compound; space group; system; theory; result; measured
Fe3Co; No. 123; Bi at infinite dilution; r2SCAN meta-GGA; "heat of solution of Bi 2.59 eV; heat of solution of Bi at saturation 2.59 eV; change of volume by one atom of Bi 14.7 Å³"; -
Bi16SiO19(SO3)7; P1; (1-10) surface; r2SCAN meta-GGA; surface energy 0.46 J/m2; -
TaNi3Ir4; No. 139; -; r2SCAN meta-GGA; formation energy -0.24 eV/atom; -
Pb2Ti3O8; No. 12; -; the study of doping limits (r2SCAN+rVV10, against HSE06's band edges); "n-type doping limit below the conduction-band bottom 0.50 eV; p-type doping limit above the valence-band top 0.56 eV"; -
Sc11Ru4; No. 225; (1 1 1) surface plane; r2SCAN meta-GGA; surface energy 1.43 J/m2; -
CdCo7B16O32; No. 5; -; r2SCAN+U; magnetic moment 0.05 μB/atom; -
Zr2CoAs; No. 11; (1 0 -1) surface plane; r2SCAN meta-GGA; adsorption energy of whole H2 in r2SCAN -0.27 eV; -
chalcopyrite AgGaS2; I-42d; (110) surface; r2SCAN+rVV10; surface energy 0.59 J/m2; -
Ag2ZnGeTe4; No. 82; -; r2SCAN meta-GGA; formation energy -0.22 eV/atom; -
SrSeO3; P21/m; -; optB86b-vdW; volume 15.3 Å³/atom; volume 15.29 Å³/atom (295 K, diffraction)
Fe5Ga3; No. 42; -; r2SCAN meta-GGA; "largest atomic moment 2.78 μB; magnetisation 1.49 T; size of the spin polarisation at Fermi level 31 %; lead of parallel spins over the best other order 26 meV per magnetic atom"; -
FeTaTe3; P21/m; -; r2SCAN+rVV10; "largest atomic moment 2.78 μB; magnetisation 0.00 T; lead of parallel spins over the best other order -91 meV per magnetic atom"; -